First-principles data

According to PBEsol, TiTaC2 (R-3m) (on the lattice of ZrTaC2) has a mean distance to the nearest neighbour of 2.272 Å and a mean distance from the Ti site to its 6 nearest neighbours of 2.273 Å.
According to LDA, ZrSn2 (Fddd) (remark: doubtful: it includes the strain energy of another functional's geometry) has a formation energy of -0.51 eV/atom.
According to PBEsol, Cu3Te2 (P4mm) (+3% biaxial strain in the (001) plane) has a lattice constant a of 4.114 Å, a lattice constant c of 5.739 Å, a density of 7.623 g/cm³, a mean distance to the nearest neighbour of 2.602 Å, a shortest distance from Cu to its first shell of neighbours of 2.576 Å and a longest distance from Cu to its first shell of neighbours of 2.914 Å.
At the rSCAN level, SiGe (P3m1) shows a computed band gap of 0.65 eV. In experiments on Si0.5Ge0.5 (alloy, amorphous), the optical gap is 1.43 eV (film, hydrogenated a-Si,Ge:H, about 50 at.% Ge, magnetron sputtered, Tauc plot).
At the r2SCAN level, Sr4MoCr3O12 (P4/mmm) shows a net magnetic moment of 0.11 μB/atom.
According to PBE+D3, SrAgAs (P63/mmc) has a volume of 24.8 Å³/atom. In the lab, SrAgAs (P63/mmc) shows a volume of 24.55 Å³/atom (diffraction).
At the PBE+D3 level, CuH2 (P42/mnm) (remark: doubtful: it relaxed to a cell whose proportions differ from the given one's by over 8%) shows a density of states within about 0.2 eV of the Fermi level of 0.159 states/eV per atom.
According to PBE+D3, Ga2B4N5As (P3m1) (at 0.5 GPa) has a density of states within about 0.4 eV of the Fermi level of 0.184 states/eV per atom.